TbBi2O4Cl (P4/mmm): theory against experiment

Volume. Experiment gives 16.63 Å³/atom (diffraction). Calculations give 16.8 Å³/atom with HSE06 hybrid DFT, 16.81 Å³/atom with r2SCAN meta-GGA and 16.6 Å³/atom with r2SCAN+D4.